At the DFT-PBEsol level, CaZrC4 (space group #10) (P-1 ordering, 67% unlike pairs) shows a volume of 12.4 Å³/atom. According to DFT-PBEsol, ordered Ta0.5Nb0.5C (space group #187) has a density of states at the Fermi level of 0.804 states/eV per atom and a mean Fermi velocity of 3.708 10⁵ m/s. At the DFT-PBE level, ordered W0.5Mo0.5Te2 (space group #187) (under 4 GPa) shows a calculated smallest direct gap of 0.906 eV. According to DFT-PBEsol, ordered Ge0.5Si0.5O2 (space group #119) has a static dielectric constant of 10.6. According to SevenNet-l3i5 (machine-learned potential), ordered Ba0.5Ca0.5NbO3 (space group #38) has a volume of 13.9 Å³/atom. At the DFT-PBEsol level, ordered Hf0.75Zr0.25O2 (space group #111) (+1% biaxial strain parallel to (001), zero out-of-plane strain) shows a mean electron effective mass of 0.83 m_e. At the DFT-PBE level, MoWSSe3 (space group P3m1) (+3% uniaxial strain along [0001]) shows a calculated band gap of 0.91 eV. At the DFT-r2SCAN level, In3Pb2Se2 (space group #166) shows a density of 7.792 g/cm³, a mean distance to the nearest neighbour of 3.093 Å, a lattice constant a of 6.406 Å, a lattice constant c of 16.49 Å and a mean distance from the In site to its 2 nearest neighbours of 3.055 Å. According to DFT-r2SCAN, NbW2CN2 (space group P3m1) (at 8 GPa) has a change in volume of -2.979 %. According to DFT-PBE, RbCa4AsO3 (space group P-6m2) has a formation energy of -1.90 eV/atom. Experimentally, LiZnP (F-43m) has a volume of 16.08 Å³/atom (diffraction). According to DFT-PBEsol, lithium zinc phosphide (space group #216) has a volume of 15.2 Å³/atom. At the PBE+D3 level, a two-dimensional (2D) nanosheet of BiSbTe3 shows an electron affinity of 4.28 eV.